Simulation summary

[CAM-B3LYP] Ag3PO4 [P-43n], on the r2SCAN structure: calculated minimum vertical gap between the valence and conduction bands = 5.14 eV
[HLE17] rhombohedral BiI3 [No. 148], on the r2SCAN+rVV10 structure: calculated minimum vertical gap between the valence and conduction bands = 2.85 eV [experiment: smallest direct gap = 1.96 eV (single crystal, spectroscopic ellipsometry)]
[r2SCAN+D3] Ni1 O1 [No. 225] (remark: D3 may have made this false): calculated minimum vertical gap between the valence and conduction bands = 2.60 eV [experiment: Ni1 O1 (R-3m): band gap = 4.0 eV (powder, O K-edge x-ray emission and absorption)]
[DFT (PBE)] Ba3 Cl1 O10 P3 [No. 29]: calculated minimum vertical gap between the valence and conduction bands = 5.27 eV
[B3LYP] Ag4V2O7 [Pbca] (remark: it relaxed far from the starting structure): calculated minimum vertical gap between the valence and conduction bands = 3.43 eV
[HSE06 hybrid DFT] Bi2Fe4O9 [Pbam], on the r2SCAN+U structure: calculated minimum vertical gap between the valence and conduction bands = 3.59 eV [experiment: Bi2Fe4O9 (Pbam): smallest direct gap = 2.8 eV (film, optical)]
[an optimally tuned hybrid] MgAl2O4 spinel [No. 227], on the r2SCAN structure: calculated minimum vertical gap between the valence and conduction bands = 8.99 eV
[r2SCANh] Ge1 P4 Rb4 Se12 [No. 29]: calculated minimum vertical gap between the valence and conduction bands = 2.43 eV
[r2SCANh] O11 Pb2 Se2 V2 [No. 2]: calculated minimum vertical gap between the valence and conduction bands = 3.50 eV
[G₀W₀@r2SCAN, plus r2SCAN's shift by spin-orbit coupling] vacancy-ordered double perovskite Cs2TeBr6 [Fm-3m], on the r2SCAN+rVV10 structure: calculated minimum vertical gap between the valence and conduction bands = 3.58 eV
[B3LYP] orthorhombic CaSiN2, on the r2SCAN structure: calculated minimum vertical gap between the valence and conduction bands = 5.21 eV [experiment: optical gap = 4.16 eV (orthorhombic, powder, diffuse reflection spectrum)]
[HSEsol] I3 K1 O13 V2 [No. 46]: calculated minimum vertical gap between the valence and conduction bands = 2.74 eV
[CAM-B3LYP] rock-salt SmTe, 4f electrons in the valence, on the r2SCAN+U structure: calculated minimum vertical gap between the valence and conduction bands = 4.23 eV [experiment: band gap = 0.63 eV (cubic, 4f-5d transition)]
[B3LYP] TbMnO3 [Pnma] (remark: 4f levels left out): calculated minimum vertical gap between the valence and conduction bands = 3.33 eV [experiment: smallest direct gap = 1.7 eV (single crystal, 295 K, ellipsometry)]
[PBE+U] α-Bi2Mo3O12: calculated minimum vertical gap between the valence and conduction bands = 2.79 eV [experiment: band gap = 2.88 eV]
[HSE06+D3] scheelite-type NaIO4 [No. 88]: calculated minimum vertical gap between the valence and conduction bands = 4.08 eV
[r2SCAN meta-GGA] fluorite-type SrCl2 [No. 225]: calculated minimum vertical gap between the valence and conduction bands = 5.99 eV [experiment: band gap = 7.5 eV]
[HSEsol] orthorhombic SiP: calculated minimum vertical gap between the valence and conduction bands = 2.06 eV [experiment: band gap = 1.71 eV]
[vdW-DF3-opt2] Ag5 S4 Sb1 [No. 36]: calculated minimum vertical gap between the valence and conduction bands = 0.66 eV [experiment: band gap = 1.62 eV (stephanite, powder, diffuse reflectance spectroscopy)]
[HSEsol] Rb2CuCl4 [Cmce]: calculated minimum vertical gap between the valence and conduction bands = 3.16 eV
[AM05] orthorhombic SiSe2 (remark: it relaxed far from the starting structure): calculated minimum vertical gap between the valence and conduction bands = 2.94 eV
[B3LYP] As2 Ba1 Mn2 [No. 139], on the r2SCAN structure: calculated minimum vertical gap between the valence and conduction bands = 1.75 eV
[QSGW with the vertex] orthorhombic LaGaO3, on the r2SCAN structure: calculated minimum vertical gap between the valence and conduction bands = 7.02 eV [experiment: band gap = 4.4 eV (orthorhombic perovskite)]
[r2SCANh] Cs3Nb2AsSe11 [Cc]: calculated minimum vertical gap between the valence and conduction bands = 2.11 eV